Calculated properties

Pb2ZrTiO6 (Pmm2) / DFT-PBE / longest Pb–neighbour distance in the first coordination sphere: 2.931 Å
Si3Ge2Sn (Imm2), ε_biax = -2.4% in the (001) plane / PET-OMAD-S (machine-learned potential) / E_strain: 9.459 meV per atom / average in-plane stress (tensile positive): -2.804 GPa
Li8TiO6 (R-3) / DFT-PBE / hole eff. mass (directional harmonic avg.): 1.227 mₑ
Sn3Ge2Si (Cm), uniaxial strain ε = -3.6% along [100] / DFT-r2SCAN / longest Si–neighbour distance in the first coordination sphere: 2.607 Å / mean lateral strain ε_lat: 0.756 %
WMoSe4, 2D sheet, ε_biax = +1.6% in plane / HSE06@PBE / theoretical min. direct gap: 1.840 eV
MnFeCo6 (P4/mmm), uniaxial strain ε = -2.4% along [110] / DFT (LDA) (remark: doubtful) / E_strain: 8.866 meV per atom
CoZnO2 (P-6m2) / DFT-PBEsol / theoretical density: 5.845 g cm⁻³ / mean NN distance: 1.942 Å / unit-cell edge length a: 3.364 Å / unit-cell edge length c: 4.531 Å / average Co-site bond length (5 nearest neighbors): 2.072 Å
Mg2ZnO3 (P-3m1), uniaxial strain ε = +2% along [0001] / DFT-PBE / mean lateral strain ε_lat: -0.374 %
InGa3N4 (P63mc), applied [1-100]–[0001] shear of +2.25% / DFT-r2SCAN / mean NN distance: 1.972 Å / shortest In–neighbor distance in the first coordination shell: 2.121 Å / longest In–neighbour distance in the first coordination sphere: 2.168 Å
wurtzite CdTe (P63mc) / BLYP / atomic volume: 39 Å³ per atom [measured: CdTe (F-43m): volume = 34.01 Å³/atom (diffraction)]
Hf2MoN3 (P-3m1) / DFT-r2SCAN / atomic volume: 11 Å³ per atom
Rb2LiBiCl6 (P4/mmm) / PET-OMat-S (machine-learned potential) (remark: without LO-TO splitting) / highest phonon wavenumber at q = 0 (without LO–TO splitting): 245 cm^-1
Ba2Mn3F10 (C2/m) / PBE+U / atomic volume: 15 Å³ per atom
NiAg3 (Pm-3m) / LAK (remark: doubtful) / N(E) within ~0.2 eV of E_F: 0.503 states/eV per atom
Al3P2As (P3m1) / DFT-r2SCAN / atomic volume: 21 Å³ per atom
Hf2TiNbN4 (Imma), 46% unlike-species pairs, Imma ordering / TPSS (remark: doubtful: it includes the strain energy of another functional's geometry) / heat of formation: -1.7 eV/atom
Li2BiSbO6 (R3), ε_biax = +0.8% in the (0001) plane / DFT-PBEsol (remark: doubtful) / hole eff. mass (directional harmonic avg.): 3.374 mₑ
HfZr3O8 (I-42m), at 3 gigapascals / HSE06@PBE / theoretical min. direct gap: 6.173 eV
MoRe3S4Te4 (R3m), ε_biax = -3% in the (0001) plane / DFT-PBE / atomic volume: 21 Å³ per atom
CoWP (Pnma), -1% uniaxial strain along [010] / CHGNet 0.3.0 (machine-learned potential) (remark: doubtful: it relaxed to a cell whose proportions differ from the given one's by over 8%) / E_strain: 0.097 meV per atom / uniaxial normal stress (compression negative): -0.358 GPa
AlBAs2 (P-6m2) / PBE+D3(BJ) (remark: doubtful) / elastic stiffness c44: 11.67 GPa / Poisson's ratio (Voigt–Reuss–Hill average): 0.286
Zr3S5Te, 2D sheet / DFT-PBE / VBM depth below vacuum: 5.9 eV
B2 LaAg / PBE+D3 / atomic volume: 27 Å³ per atom [measured: volume = 26.58 Å³/atom (diffraction)]
Al8P3As5 (P2) / DFT-PBEsol / hole eff. mass (directional harmonic avg.): 0.276 mₑ
Sc2AlRuO6 (R3) / DFT-PBE / total magnetic moment per atom: 0.1 μB per atom
γ-Co2SiO4 / DFT (LDA) / N(E) within ~0.4 eV of E_F: 0.574 states/eV per atom / spin polarization near the Fermi level: -99.08 % / maximum spin magnetic moment on a single atom: 2.520 Bohr magnetons [measured: Co2SiO4 (olivine, Pnma): ordered moment = 3.37 μB (single crystal, for Co, 2.5 K, Co2 site (x,1/4,z), total moment, single-crystal neutron diffraction)]
Mn3Co3Sn2 (P-4m2) / PET-OMat-S (machine-learned potential) / elastic stiffness c44: 70.23 GPa
VNbC2 (P-6m2) / SevenNet-l3i5 (machine-learned potential) / lowest optical phonon frequency at Γ (imaginary shown as negative): 171.7 cm^-1
MoSeTe, sheet, +4.8% biaxial strain in its plane / DFT-r2SCAN (remark: doubtful) / electron affinity: 5.0 eV
Sn6S5Se (P-3m1) / PET-OMAD-S (machine-learned potential) / compression modulus: 60 GPa
Au2CdSnS4 (I-42m) / PBEsol+D3 (remark: without LO-TO splitting) / highest phonon wavenumber at q = 0 (without LO–TO splitting): 331 cm^-1
SiO2 (P6222) / WC (remark: doubtful: the result may have an error that comes from the set-up or the analysis) / electron band mass: 1.47 mₑ [measured: SiO2 (amorphous): electron mass = 0.5 m_e (film, tunnelling effective mass, thermally grown thin oxide, Fowler-Nordheim tunnelling)]